- W₂AgPt [Pmm2]: DFT (r2SCAN) average volume per atom 15.7 Å³/atom
- rock-salt SnSb [Fm3̄m]: PET-OMAD-S (machine-learned potential) speed of sound (longitudinal, polycrystalline) 3.579 km s⁻¹, polycrystalline transverse sound velocity 1.956 km s⁻¹, Debye temperature (elastic) 213.5 K [lab value: SnSb (rhombohedral, incommensurately modulated superlattice, R-3m): Debye temperature = 208 K (calorimetric, specific heat)]
- YSc3Sb4 [Pm-3m]: DFT (PBEsol) polycrystalline transverse sound velocity 2.549 km s⁻¹, Debye temperature (elastic) 286.4 K
- ZnSe, +1% biaxial strain in the (111) plane: PET-OMat-S+D3(BJ) (machine-learned potential) average volume per atom 23.0 Å³/atom [lab value: unstrained ZnSe (F-43m): volume = 22.55 Å³/atom (diffraction)]